Simulation summary

HfZrC$_{2}$ in Pmmn, #59, neutral V$_\text{Hf}$, 32-atom cell, from the pure elements by LAK (remark: doubtful: it includes the strain energy of another functional's geometry) -> defect formation enthalpy ΔH$_{f}$ 9.3 eV
half-Heusler ScPdSb, (110) surface plane, 11.1 Å film by HSE06 -> E$_{vac}$ − E$_{CBM}$ 3.7 eV
CdCl$_{2}$ in R$\bar{3}$m, #166, ultrathin sheet, 3 layers by PBE+D3(BJ) -> calculated band gap 3.6 eV [expt.: bulk CdCl2 (R-3m): band gap = 6.4 eV (single crystal, near-normal-incidence reflectance)]
ZrSiC$_{2}$ in P6$_{3}$mc, #186 by PET-MAD-S 1.6 (machine-learned potential) -> incompressibility 157 GPa
GaAl$_{4}$Sb$_{5}$ in R3m, #160, (11$\bar{2}$0) surface plane, 6.6 Å film by PBE -> E$_{vac}$ − E$_{VBM}$ 4.8 eV
In2Ga2PAs3 in R3m, neutral As interstitial, 32-atom cell by PBEsol (remark: doubtful) -> net spin magnetisation per cell 0.187 Bohr magnetons, largest atomic spin magnetic moment 0.027 Bohr magnetons
WMoB$_{4}$ in R3m, #160 by PET-MAD-S 1.6 (machine-learned potential) -> elastic tensor component C$_{44}$ 199.3 GPa
Sn$_{4}$S$_{4}$Te$_{3}$Se in P3m1, #156, ultrathin sheet, 2 layers by r²SCAN+D3(BJ) (remark: doubtful) -> workfunction 4.9 eV
Ga4TeSe3 in Cm by r²SCAN+D3(BJ) -> a 33.28 Å, lattice parameter b 3.841 Å, unit-cell edge length c 6.634 Å, density ρ 5.130 g/cc, mean nearest-neighbour distance 2.467 Å, β (conventional cell) 100.7 °
In$_{3}$Ga$_{2}$As$_{3}$Sb$_{2}$ in R3m, #160, (11$\bar{2}$0) surface plane, 8.6 Å film by r²SCAN -> E$_{vac}$ − E$_{CBM}$ 3.9 eV
Hf$_{2}$Si$_{3}$GeN$_{8}$ in Cm, #8 by SevenNet-l3i5 (machine-learned potential) -> maximum phonon frequency at Γ (simulation cell) 917.7 1/cm, mixing energy relative to HfGe$_{2}$N$_{4}$ and HfSi$_{2}$N$_{4}$ in the R3m structure 20.91 meV per atom
Hf$_{3}$SnSe$_{2}$S$_{6}$, neutral V$_\text{S}$ (next to 2 Hf and 1 Sn) in a sheet, 36-atom cell, from the pure elements by RPBE (remark: doubtful: it includes the strain energy of another functional's geometry) -> defect formation enthalpy ΔH$_{f}$ 1.1 eV
NiAs$_{2}$ in Fm$\bar{3}$m, #225 by PET-OMat-S (machine-learned potential) -> atomic volume 17 A^3/atom [expt.: NiAs2 (Pnnm): volume = 16.29 Å³/atom (diffraction)]
Ti in P6/mmm, (11-20) surface, 9.0 Å film by MACE-MPA-0 (machine-learned potential) -> surface energy per unit area 1.8 J m⁻² [expt.: Ti (phase not stated): mean surface energy = 1.7 J/m² (high temperature, printed temperature unit doubtful)]
SrHfBi$_{2}$Sb$_{4}$ in P4/mmm, #123 by PET-OMat-S (machine-learned potential) -> formation energy from the elements -0.2 eV per atom
HgZn$_{5}$Te$_{6}$ in Cm, #8 by r²SCAN -> electron effective mass m* 0.09 m0